How well do first-principles methods describe RuI3 (P63/mcm)?

Lattice constant a: calculated: r2SCAN+rVV10 6.973 Å; r2SCAN+D3(BJ) 6.993 Å | lab: 6.982 Å (powder)
Lattice constant c: calculated: r2SCAN+D3(BJ) 6.156 Å; r2SCAN+rVV10 6.145 Å | lab: 6.231 Å (hexagonal)
Density: calculated: r2SCAN+D3(BJ) 6.137 g/cm³; r2SCAN+rVV10 6.149 g/cm³ | lab: 6 g/cm³ (hexagonal, 298 K)